Calculated properties

Within DFT-HSE06, In$_{12}$C$_2$P$_3$N (P1) (ε$_{biax}$ = +2.4% in the (001) plane) is found to have an electronic density of states near the Fermi level (within about 0.4 eV) of 0.218 states/eV per atom, a strain energy of 6.262 meV per atom and an average in-plane stress (tensile positive) of 2.057 GPa.
Within GFN1-xTB (tight binding), SnC$_8$Si$_3$ (P3m1) is found to have an electronic density of states near the Fermi level (within about 0.4 eV) of 0.117 states/eV per atom.
In$_5$GaAl$_2$N$_4$Sb$_4$ (Pm) was studied in DFT-PBEsol, where its electronic density of states near the Fermi level (within about 0.4 eV) equals 0.266 states/eV per atom.
Within DFT-PBEsol, Zr$_2$MnS$_4$ (Fd$\bar{3}$m) (non-spin-polarized) is found to have an electronic density of states near the Fermi level (within about 0.4 eV) of 1.119 states/eV per atom and an energy difference ΔE with respect to the ferromagnetically initialised state of 1285 meV per Mn atom.
Within DFT-PBEsol, TiRu$_6$Si$_5$ (Cmmm) (+0.5% axial strain in the [010] direction) is found to have an electronic density of states near the Fermi level (within about 0.4 eV) of 0.202 states/eV per atom, a strain energy of 0.292 meV per atom and a uniaxial stress σ (positive in tension) of 1.465 GPa.
Within rev-vdW-DF2, Cr$_2$Te$_2$BrI (Pmm2) (ferromagnetic order) is found to have an electronic density of states near the Fermi level (within about 0.4 eV) of 0.308 states/eV per atom, a spin polarisation in the vicinity of the Fermi level of 72.18 % and a largest on-site spin moment of 3.090 Bohr magnetons.
Within TPSS, Ba$_5$Ga$_6$ (P$\bar{6}$m2) is found to have an electronic density of states near the Fermi level (within about 0.4 eV) of 0.618 states/eV per atom.
Y3MnAl3SiGe (P-6) (spins ferromagnetic) was studied in DFT (LDA), where its electronic density of states near the Fermi level (within about 0.4 eV) equals 0.543 states/eV per atom, its spin polarisation in the vicinity of the Fermi level equals -48.29 % and its largest on-site spin moment equals 1.755 Bohr magnetons.
NbCo$_2$ (P6$_3$/mmc) (ε$_{biax}$ = -1.6% in the (0001) plane) was studied in HISS (remark: doubtful: the run may have ended in a false, metastable or unconverged electronic or spin state), where its electronic density of states near the Fermi level (within about 0.4 eV) equals 0.383 states/eV per atom, its spin polarisation in the vicinity of the Fermi level equals 13.88 % and its largest on-site spin moment equals 2.033 Bohr magnetons.
Within GFN1-xTB (tight binding), TaW$_3$Se$_8$ (Imm2) (ε = +1.5% along [100], all other strain components zero) is found to have an electronic density of states near the Fermi level (within about 0.4 eV) of 0.346 states/eV per atom, a strain energy of 2.212 meV per atom and a uniaxial stress σ (positive in tension) of 2.470 GPa.
MgZr$_2$Pt$_4$Zn (R$\bar{3}$m) (ordering with R$\bar{3}$m symmetry, 100% of pairs unlike) was studied in r2SCAN-L, where its electronic density of states near the Fermi level (within about 0.4 eV) equals 0.534 states/eV per atom.
Within rev-vdW-DF2, TaW$_2$SnS$_8$ (P3m1) (+2% axial strain in the [11$\bar{2}$0] direction) is found to have an electronic density of states near the Fermi level (within about 0.4 eV) of 0.230 states/eV per atom, a strain energy of 3.900 meV per atom and a uniaxial stress σ (positive in tension) of 3.291 GPa.
Within HSE06+D3(BJ), NbW$_3$S$_3$Se$_5$ (P3m1) (at a pressure of 3 GPa) is found to have an electronic density of states near the Fermi level (within about 0.4 eV) of 0.164 states/eV per atom.
Zn6GeO8 (Fm-3m) (at 6 GPa) was studied in DFT-PBEsol, where its electronic density of states near the Fermi level (within about 0.4 eV) equals 0.215 states/eV per atom.
Nb16CuPt (Cmmm) (+1.6% biaxial strain in the (010) plane) was studied in DFT-HSE06, where its electronic density of states near the Fermi level (within about 0.4 eV) equals 0.781 states/eV per atom, its strain energy equals 5.719 meV per atom and its average in-plane stress (tensile positive) equals 3.087 GPa.
Pb$_4$BiSbBr$_2$ (Cmmm) was studied in DFT-PBEsol, where its electronic density of states near the Fermi level (within about 0.4 eV) equals 0.334 states/eV per atom and its ΔE vs. P2/m order equals 91.37 meV per atom.
Within OFR2, Sn$_2$Ta$_2$SSe$_7$ (P3m1) is found to have an electronic density of states near the Fermi level (within about 0.4 eV) of 0.342 states/eV per atom.
As measured, Lu2V2O7 (Fd-3m) has an ordered moment of 0.97 μB (powder, for V, 5 K, SQUID saturation moment per V). pyrochlore Lu$_2$V$_2$O$_7$ was studied in DFT-PBEsol, where its electronic density of states near the Fermi level (within about 0.4 eV) equals 0.480 states/eV per atom, its spin polarisation in the vicinity of the Fermi level equals 97.80 % and its largest on-site spin moment equals 1.002 Bohr magnetons.
MgAgZn$_2$Se$_4$ (Ama2) was studied in DFT-PBEsol, where its electronic density of states near the Fermi level (within about 0.4 eV) equals 0.380 states/eV per atom, its Voigt–Reuss–Hill shear modulus equals 13.82 GPa, its Hill Young's modulus E$_H$ equals 38.40 GPa, its Voigt-Reuss-Hill Poisson ratio ν$_{VRH}$ equals 0.389, its longitudinal wave velocity of the polycrystalline aggregate equals 3.898 km s⁻¹ and its transverse elastic wave velocity in the polycrystal equals 1.660 km s⁻¹.
Within TASK, ZnMoF$_6$ (P4/mmm) (ordering with P4/mmm symmetry, 33% of pairs unlike) is found to have an electronic density of states near the Fermi level (within about 0.4 eV) of 0.287 states/eV per atom, a spin polarisation in the vicinity of the Fermi level of 80.84 % and a largest on-site spin moment of 1.974 Bohr magnetons.
NiAg (Pmma) (non-spin-polarized) was studied in DFT-r2SCAN, where its electronic density of states near the Fermi level (within about 0.4 eV) equals 1.516 states/eV per atom.
Pd3AuIn5Sn3 (Cm) (on the lattice of Cu3AuIn5Sn3) was studied in DFT-r2SCAN, where its electronic density of states near the Fermi level (within about 0.4 eV) equals 0.325 states/eV per atom.
InAs$_4$Al$_2$N$_7$ (R3m) was studied in DFT-r2SCAN, where its electronic density of states near the Fermi level (within about 0.4 eV) equals 0.190 states/eV per atom.
CaMg$_5$ZnCu (C2/m) was studied in DFT (LDA), where its electronic density of states near the Fermi level (within about 0.4 eV) equals 0.438 states/eV per atom.
Mg$_4$Sc$_6$HfZr (I4/mmm) (ε$_{biax}$ = -2% in the (001) plane) was studied in DFT-HSE06, where its electronic density of states near the Fermi level (within about 0.4 eV) equals 0.735 states/eV per atom and its average in-plane stress (tensile positive) equals -1.175 GPa.
Within WC, CoNi$_7$Si$_2$Ge$_2$ (Pm) is found to have an electronic density of states near the Fermi level (within about 0.4 eV) of 0.461 states/eV per atom.
Ir$_5$Co (Amm2) (parallel spins) was studied in OFR2, where its electronic density of states near the Fermi level (within about 0.4 eV) equals 1.254 states/eV per atom, its spin polarisation in the vicinity of the Fermi level equals 1.89 % and its largest on-site spin moment equals 1.465 Bohr magnetons.
Ti2Co3Ge (P63/mmc) was studied in AM05, where its electronic density of states near the Fermi level (within about 0.4 eV) equals 1.167 states/eV per atom.
Zn$_6$GaAl (Amm2) was studied in TASK, where its electronic density of states near the Fermi level (within about 0.4 eV) equals 0.254 states/eV per atom.
Within DFT-PBEsol, Ca$_2$Sc$_3$O$_6$ (C2/m) is found to have an electronic density of states near the Fermi level (within about 0.4 eV) of 0.251 states/eV per atom, a Voigt–Reuss–Hill shear modulus of 85.90 GPa, a Hill Young's modulus E$_H$ of 212.0 GPa, a Voigt-Reuss-Hill Poisson ratio ν$_{VRH}$ of 0.234, a longitudinal wave velocity of the polycrystalline aggregate of 8.149 km s⁻¹ and a transverse elastic wave velocity in the polycrystal of 4.801 km s⁻¹.
Within rev-vdW-DF2, HfSbTe4 (P-3m1) (C2/m order with 0% unlike pairs) is found to have an electronic density of states near the Fermi level (within about 0.4 eV) of 0.469 states/eV per atom and a ΔE relative to the C2/m ordered structure (67% unlike pairs) of -1.031 meV per atom.
Zr$_3$Co$_3$Zn$_2$Hg (Amm2) (ε$_{biax}$ = -4.5% in the (001) plane) was studied in DFT-r2SCAN, where its electronic density of states near the Fermi level (within about 0.4 eV) equals 0.651 states/eV per atom, its spin polarisation in the vicinity of the Fermi level equals -10.96 % and its largest on-site spin moment equals 1.529 Bohr magnetons.